Simulation summary

Task: estimate the HSEsol result for Zr2MnS4 (space group Fd-3m) (spins ferromagnetic).
Answer: highest spin magnetic moment among all atomic sites 4.254 μ_B

Q: What does PBEsol give for Pt$_2$Co$_3$Rh (space group Pmm2)?
A: The highest spin magnetic moment among all atomic sites is 1.800 μ_B.

Q: What does Hartree-Fock give for cubic perovskite TlNiF3 (space group Pm-3m) (+1% biaxial strain in the (110) plane)?
A: The highest spin magnetic moment among all atomic sites is 1.919 μ_B.

Task: estimate the WC result for K$_2$MoOCl$_5$ (space group I4mm) ([100] axis strained uniaxially by -1%).
Answer: highest spin magnetic moment among all atomic sites 0.820 μ_B

Q: What does HSE06 give for Y$_5$Rh$_2$O$_{12}$ (space group C2/m) (pressure: 4 GPa)?
A: The highest spin magnetic moment among all atomic sites is 0.819 μ_B.

Q: What does LDA give for CrRh$_2$S$_4$ (space group Fd-3m)?
A: The highest spin magnetic moment among all atomic sites is 2.135 μ_B.

Q: What does PBEsol give for BaCu3O4 (space group Cmmm) (+2.25% uniaxial strain along [001], other dimensions held) (remark: doubtful)?
A: The highest spin magnetic moment among all atomic sites is 0.177 μ_B and the total energy per atom referenced to zero strain is 1.102 meV/atom.

Q: What does HSE06 give for Ca$_2$IrGaO$_6$ (space group C2/m)?
A: The highest spin magnetic moment among all atomic sites is 1.226 μ_B.

Task: estimate the BLYP result for wurtzite MnS (pressure: 0.5 GPa) (remark: not the ground state).
Answer: highest spin magnetic moment among all atomic sites 4.251 μ_B
Measurements on MnS (wurtzite, P63mc) at ambient pressure find an ordered moment of 5 μB (for Mn).

Task: estimate the PBEsol+U result for Cs$_2$MnCl$_5$Br (space group I4mm) (120° magnetic spiral).
Answer: highest spin magnetic moment among all atomic sites 3.090 μ_B and E − E(FM start) -1.127 meV per Mn atom

Q: What does r2SCAN give for BaAg$_2$MnO$_4$ (space group I222)?
A: The highest spin magnetic moment among all atomic sites is 2.708 μ_B.

Q: What does HSE12 give for Co$_2$O (space group Pnnm) (constrained to the Co$_2$N lattice)?
A: The highest spin magnetic moment among all atomic sites is 2.050 μ_B.

Task: estimate the TASK result for LaNiO6Br (space group P312) (spins parallel).
Answer: highest spin magnetic moment among all atomic sites 1.689 μ_B

Task: estimate the LDA result for FeBi$_2$F$_8$ (space group C2/m) (+1.5% equibiaxial strain in (001)).
Answer: highest spin magnetic moment among all atomic sites 3.610 μ_B

Q: What does HISS give for Ca$_2$NiO$_3$Br (space group P4/nmm)?
A: The highest spin magnetic moment among all atomic sites is 0.797 μ_B.

Q: What does LDA give for BaPbMnO4 (space group I4mm)?
A: The highest spin magnetic moment among all atomic sites is 2.502 μ_B.

Q: What does HSEsol give for HfTi2Cr2N5 (space group R-3m) (remark: not the ground state)?
A: The highest spin magnetic moment among all atomic sites is 2.284 μ_B.

Task: estimate the r2SCAN result for CeLuK$_2$F$_8$ (space group P4/mmm).
Answer: highest spin magnetic moment among all atomic sites 0.950 μ_B

Q: What does PBEsol give for CuV$_2$O$_6$ (space group P-1) ([001] axis strained uniaxially by +1%)?
A: The highest spin magnetic moment among all atomic sites is 0.563 μ_B, the total energy per atom referenced to zero strain is 0.220 meV/atom and the uniaxial tensile stress (negative in compression) is 0.560 GPa.
Measurements on CuV2O6 (P-1) find an ordered moment of 0.72 μB (for Cu, assuming one of two possible magnetic structures, extrapolated to 0 K, by neutron diffraction, on a powder).

Task: estimate the HSE06 result for Ba2FeF6 (space group I4/mmm) (spins alternating (110) planes).
Answer: highest spin magnetic moment among all atomic sites 3.691 μ_B
Experimentally, Ba2FeF6 (I4/mmm) has an ordered moment of 3.46 μB (for Fe, 4.2 K).

Task: estimate the HSEsol result for Ba2CoB2O6 (space group R-3m).
Answer: highest spin magnetic moment among all atomic sites 2.731 μ_B

Q: What does TPSS give for perovskite KNiF$_3$ (space group Pm-3m) (+0.75% equibiaxial strain in (001))?
A: The highest spin magnetic moment among all atomic sites is 1.611 μ_B.
In the lab, unstrained KNiF3 (perovskite, Pm-3m) shows an ordered moment of 2.2 μB (for Ni).

Task: estimate the HSE06 result for Ti$_2$W$_3$O$_{12}$ (space group Pbcn).
Answer: highest spin magnetic moment among all atomic sites 0.708 μ_B

Q: What does r2SCAN give for BaCr$_2$As$_2$O$_8$ (space group P1)?
A: The highest spin magnetic moment among all atomic sites is 3.710 μ_B.

Q: What does PBEsol give for CrPt$_3$ (space group P6$_3$/mmc) (parallel spin alignment)?
A: The highest spin magnetic moment among all atomic sites is 2.363 μ_B, the D(E) averaged from about 0.4 eV below to about 0.4 eV above E$_F$ is 1.286 states/eV per atom and the spin polarization near the Fermi level is 53.86 %.
As measured, CrPt3 (Pm-3m) has an ordered moment of 2.88 μB (for Cr, polarized neutron diffraction).

Task: estimate the r2SCAN result for Ba$_4$ZnCuF$_{12}$ (space group C2/m).
Answer: highest spin magnetic moment among all atomic sites 0.770 μ_B

Q: What does MS2 give for RuSi$_3$O$_8$ (space group Immm)?
A: The highest spin magnetic moment among all atomic sites is 1.430 μ_B.

Q: What does HSE06 give for NdMgPO (space group R-3m)?
A: The highest spin magnetic moment among all atomic sites is 2.823 μ_B.

Task: estimate the HSE06 result for CuFeCl$_3$Br (space group P1).
Answer: highest spin magnetic moment among all atomic sites 3.987 μ_B

Q: What does rVV10 give for NiCO$_5$ (space group P1) (uudd state)?
A: The highest spin magnetic moment among all atomic sites is 1.151 μ_B and the energy measured from the state obtained with initially parallel spins is 0.338 meV per Ni atom.

Task: estimate the r²SCAN+D3(BJ) result for C$_{12}$H$_{10}$CuN$_{12}$ (space group P-1) (-0.75% equibiaxial strain in (001)).
Answer: highest spin magnetic moment among all atomic sites 0.678 μ_B, total energy per atom referenced to zero strain 0.079 meV/atom and average of the two in-plane principal stresses (tension taken as positive) -0.132 GPa

Task: estimate the LDA+U result for CsCrP$_2$S$_7$ (space group C2).
Answer: highest spin magnetic moment among all atomic sites 3.132 μ_B